{"compound": "strontium bismuth oxide Sr₅Bi₂O₂", "space_group": "P4/mmm, tetragonal", "system": "substitutional Sc impurity at the Sr site (12-fold site), sublattice concentration 1/20", "method": "DD-r2SCANH", "remark": "doubtful: the k-mesh, or the interpolation on it, may be too coarse", "computed widest gap near the Fermi level [eV]": 0.804, "net spin moment of the cell [μB]": 1, "largest spin moment on one atom [μB]": 0.115}
{"compound": "rock-salt calcia", "space_group": "Fm3̄m, cubic", "system": "substitutional Sb impurity at the Ca site, sublattice concentration 1/16", "method": "PBEsol", "computed widest gap near the Fermi level [eV]": 2.530, "computed gap between filled and empty levels [eV]": 0.000, "expt.": "undoped CaO (Fm-3m): band gap 7.0 eV"}
{"compound": "lithium niobite (LiNbO₂)", "space_group": "P6₃/mmc, hexagonal", "method": "B3PW91", "computed widest gap near the Fermi level [eV]": 2.873, "computed gap between filled and empty levels [eV]": 2.873}
{"compound": "InAl₅P₂As₄", "space_group": "P3m1, trigonal", "system": "neutral Al-on-In antisite, 48-atom simulation cell", "method": "GW (G0W0 from PBE)", "computed widest gap near the Fermi level [eV]": 1.321, "computed gap between filled and empty levels [eV]": 1.321}